Computed values

| Formula | Symmetry | System | Functional | Remark | Result | experimental value |
|---|---|---|---|---|---|---|
| BAl3As4 | R3m | - | PET-OMAD-S (machine-learned potential) | - | second-order elastic constant C44 35.63 GPa; polycrystalline Poisson's ratio ν (Hill average) 0.276; HV (empirical estimate) 6.084 GPa; polycrystalline longitudinal elastic wave velocity vl 5.749 km/s; aggregate shear-wave velocity VS 3.196 km/s; Debye temperature from elastic constants 386.6 K | - |
| PbSnTe2 | R-3m | - | PET-OMAD-S (machine-learned potential) | - | second-order elastic constant C44 42.82 GPa; polycrystalline Poisson's ratio ν (Hill average) 0.267; polycrystalline longitudinal elastic wave velocity vl 3.038 km/s; aggregate shear-wave velocity VS 1.713 km/s; Debye temperature from elastic constants 178.3 K | Pb0.50Sn0.50Te (alloy, NaCl structure, Fm-3m): Debye temperature 181.7 K (from elastic constants, from room-temperature elastic constants) |
| Rb | Im-3m | - | WC | - | second-order elastic constant C44 4.19 GPa; polarization-averaged intraband plasma energy 4.334 eV; ρ × λ (directional average) 21.91 10⁻¹⁶ Ω m² | C44 1.71 GPa (cubic, single crystal, 170 K), plasma energy 3.65 eV (from optical plasma edge, core polarisation neglected) |
| TiNbSi | P3m1 | - | PBEsol | - | second-order elastic constant C44 49.76 GPa; polarization-averaged intraband plasma energy 4.519 eV; basal-plane Drude plasma energy ħω_p 4.524 eV; Drude plasma energy ħω_p along the c axis 4.510 eV; ρ × λ (directional average) 10.44 10⁻¹⁶ Ω m²; resistivity–mean free path product in the basal plane 10.16 10⁻¹⁶ Ω m² | - |
| TiNbRu2 | P4/mmm | - | MACE-MPA-0 (machine-learned potential) | - | second-order elastic constant C44 57.52 GPa; polycrystalline Poisson's ratio ν (Hill average) 0.352; polycrystalline longitudinal elastic wave velocity vl 5.840 km/s; aggregate shear-wave velocity VS 2.789 km/s; Debye temperature from elastic constants 376.4 K | - |
| CsCl-type LaCd | Pm-3m | at 2 GPa | LDA | - | second-order elastic constant C44 40.92 GPa; polycrystalline Poisson's ratio ν (Hill average) 0.372 | - |
| Cr (chromium metal) | Im-3m | - | PBE | - | second-order elastic constant C44 98.77 GPa; polycrystalline Poisson's ratio ν (Hill average) 0.293; polycrystalline longitudinal elastic wave velocity vl 7.544 km/s; aggregate shear-wave velocity VS 4.085 km/s; Debye temperature from elastic constants 600.6 K | C44 100 GPa (bcc, single crystal, 300 K, adiabatic), Poisson's ratio 0.21 (293 K), longitudinal speed of sound 6.65 km/s (polycrystal, 293 K), transverse speed of sound 4.005 km/s (polycrystal, 293 K), Debye temperature 600 K (bulk value) |
| TiRu2Cu | P4/mmm | - | PET-OMat-S (machine-learned potential) | - | second-order elastic constant C44 128.6 GPa; polycrystalline Poisson's ratio ν (Hill average) 0.320; polycrystalline longitudinal elastic wave velocity vl 5.766 km/s; aggregate shear-wave velocity VS 2.964 km/s; Debye temperature from elastic constants 413.2 K | - |
| NaN3 | R-3m | started as R-3m | PBEsol | - | second-order elastic constant C44 -0.52 GPa | - |
| MoSi2-type AlAu2 | - | - | CHGNet 0.3.0 (machine-learned potential) | doubtful: it relaxed to a cell whose proportions differ from the given one's by over 8% | second-order elastic constant C44 8.62 GPa; polycrystalline Poisson's ratio ν (Hill average) 0.479 | - |
| delafossite YCuO2 | R-3m | - | PET-OMAD-S (machine-learned potential) | - | second-order elastic constant C44 36.25 GPa; polycrystalline Poisson's ratio ν (Hill average) 0.309 | - |
| ZrPtGe | F-43m | - | PW91 | - | second-order elastic constant C44 72.06 GPa; polycrystalline Poisson's ratio ν (Hill average) 0.321; polycrystalline longitudinal elastic wave velocity vl 4.731 km/s; aggregate shear-wave velocity VS 2.429 km/s; Debye temperature from elastic constants 298.3 K | - |
| InBNP | P3m1 | - | PBEsol | - | second-order elastic constant C44 48.90 GPa; polycrystalline Poisson's ratio ν (Hill average) 0.263; polycrystalline longitudinal elastic wave velocity vl 6.788 km/s; aggregate shear-wave velocity VS 3.848 km/s; Debye temperature from elastic constants 532.2 K | - |
| V (vanadium metal) | Im-3m | - | PBEsol | - | second-order elastic constant C44 20.53 GPa; polycrystalline Poisson's ratio ν (Hill average) 0.416; polycrystalline longitudinal elastic wave velocity vl 6.123 km/s; aggregate shear-wave velocity VS 2.320 km/s; Debye temperature from elastic constants 333.6 K | C44 42.5 GPa (single crystal, 293 K, ultrasonic), Poisson's ratio 0.36 (bcc), longitudinal speed of sound 6023 m/s (293 K), transverse speed of sound 2.8 km/s (isotropic average of ultrasonic elastic constants of Katahara et al.), Debye temperature 380 K (bcc, calorimetric) |
| MoSiC2 | P-4m2 | - | MACE-MPA-0 (machine-learned potential) | - | second-order elastic constant C44 58.03 GPa; polycrystalline Poisson's ratio ν (Hill average) 0.305; polycrystalline longitudinal elastic wave velocity vl 6.790 km/s; aggregate shear-wave velocity VS 3.597 km/s; Debye temperature from elastic constants 529.5 K | - |
| delafossite CuAlO2 | R-3m | at 6 GPa | PET-OMAD-S (machine-learned potential) | - | second-order elastic constant C44 29.59 GPa; polycrystalline Poisson's ratio ν (Hill average) 0.331; polycrystalline longitudinal elastic wave velocity vl 7.618 km/s; aggregate shear-wave velocity VS 3.830 km/s; Debye temperature from elastic constants 601.7 K | - |